Simulation summary

r²SCAN+U run on CuMg3O4 in Cmmm finished: volume = 9 Å³ per atom
r²SCANh run on Be₂C (diberyllium carbide) in #194 finished: volume = 7 Å³ per atom [experimental value: Be2C (Fm-3m): volume 6.77 Å³/atom (diffraction)]